{"compound": "ordered In0.5Al0.5N", "space_group": "R-3m, No. 166", "method": "PBE", "a [Å]": 3.103, "lattice constant c [Å]": 15.42, "crystallographic density D_x [g cm⁻³]": 6.580, "average distance from each atom to its closest neighbor [Å]": 2.158, "mean bond length at the Al site for 6-fold coordination [Å]": 2.107}
{"compound": "ordered CdS0.2Te0.8", "space_group": "R3m, No. 160", "system": "Sb incorporated on the Te sublattice (site 1 of 4), 25% Sb", "method": "LDA", "a [Å]": 4.372, "lattice constant c [Å]": 55.90, "doped-site bond distance d_avg, averaged over the 4 nearest neighbours [Å]": 2.761, "relative change in volume per atom [%]": -1.148}
{"compound": "Mg8Zn4O11Cl", "space_group": "P3m1, No. 156", "method": "PBE", "a [Å]": 6.192, "lattice constant c [Å]": 7.672}
{"compound": "cubic Li3Bi", "space_group": "Fm-3m, No. 225", "method": "PBEsol", "a [Å]": 6.652, "experiment": "a = 6.708 Å (cubic)"}
{"compound": "ordered Cd0.8Hg0.2Te", "space_group": "I-4, No. 82", "method": "PBEsol", "a [Å]": 10.27, "lattice constant c [Å]": 6.492, "crystallographic density D_x [g cm⁻³]": 6.252, "average distance from each atom to its closest neighbor [Å]": 2.810, "minimum distance between any two atoms [Å]": 2.809}
{"compound": "hexagonal diamond Si", "space_group": "P63/mmc", "method": "PBE", "a [Å]": 3.850, "lattice constant c [Å]": 6.363, "experiment": "a = 3.8, c = 6.28 Å (Si(IV), hexagonal hP4, 293 K, metastable phase)"}
{"compound": "ordered Ga0.2Al0.8As0.6Sb0.4", "space_group": "Cm, No. 8", "system": "Pb incorporated on the Al sublattice (next to 3 As and 1 Sb), 1 in 12", "method": "r2SCAN", "a [Å]": 7.263, "length of lattice vector b [Å]": 20.85, "lattice constant c [Å]": 4.213, "doped-site bond distance d_avg, averaged over the 4 nearest neighbours [Å]": 2.829, "relative change in volume per atom [%]": 2.689}
{"compound": "CuSe", "space_group": "P4/nmm, No. 129", "method": "PBE+D3(BJ)", "a [Å]": 3.717, "lattice constant c [Å]": 5.237}
{"compound": "Zn2STe", "space_group": "R3m", "system": "In substituting for Zn (next to 3 S and 1 Te), 1 in 14", "method": "PBEsol", "a [Å]": 4.103, "lattice constant c [Å]": 19.85, "doped-site bond distance d_avg, averaged over the 4 nearest neighbours [Å]": 2.756, "relative change in volume per atom [%]": 2.562}
{"compound": "AlCu", "space_group": "P-6m2, No. 187", "method": "r2SCAN", "a [Å]": 2.745, "lattice constant c [Å]": 4.058, "crystallographic density D_x [g cm⁻³]": 5.677, "average distance from each atom to its closest neighbor [Å]": 2.575, "minimum distance between any two atoms [Å]": 2.575, "experiment": "AlCu (body-centered orthorhombic): density = 5.13 g/cm³"}
{"compound": "AgSbTe2", "space_group": "P4/mmm", "method": "r2SCAN", "a [Å]": 4.314, "lattice constant c [Å]": 6.053, "crystallographic density D_x [g cm⁻³]": 7.146, "average distance from each atom to its closest neighbor [Å]": 3.027, "mean bond length at the Te site for 6-fold coordination [Å]": 3.043, "experiment": "a = 4.29, c = 6.067 Å (293 K, diffraction); AgSbTe2 (Fm-3m): density = 7.12 g/cm³ (composition possibly Ag19Sb29Te52)"}
{"compound": "B2 AuZn", "space_group": "Pm-3m", "method": "PBE", "a [Å]": 3.186, "experiment": "a = 3.146 Å (B2 (CsCl type))"}